First-principles data

formula	space group	case	method	remark	result	experimental value
spinel MnCr2S4	Fd-3m	-	LDA+U	not the ground state	cell volume per atom 18 A^3/atom	volume = 18.45 Å³/atom (diffraction)
cubic STO	-	external pressure of 4 GPa	AM05	-	theoretical smallest direct gap 2.169 eV	SrTiO3 (cubic perovskite, Pm-3m) at ambient pressure: smallest direct gap = 3.75 eV